crystal	space group	experimental value	functional	remark	result
InGaSeTe	R3m	-	MACE-MPA-0+D3(BJ) (machine-learned potential)	-	lowest zone-center optical phonon frequency (negative if imaginary) 44.42 cm-1
B2 LiCl	-	-	PET-OMAD-S (machine-learned potential)	doubtful: it includes the strain energy of another functional's geometry	energy per atom referenced to the I4/mmm structure 215.9 meV per atom
MoAs	I41md	-	MACE-MPA-0 (machine-learned potential)	-	mean atomic volume 15.9 Å³/atom
ZrGeO4	P2/c	ZrGeO4 (I41/a): volume = 10.41 Å³/atom (diffraction)	rigid-ion Morse (force field)	-	mean atomic volume 12.2 Å³/atom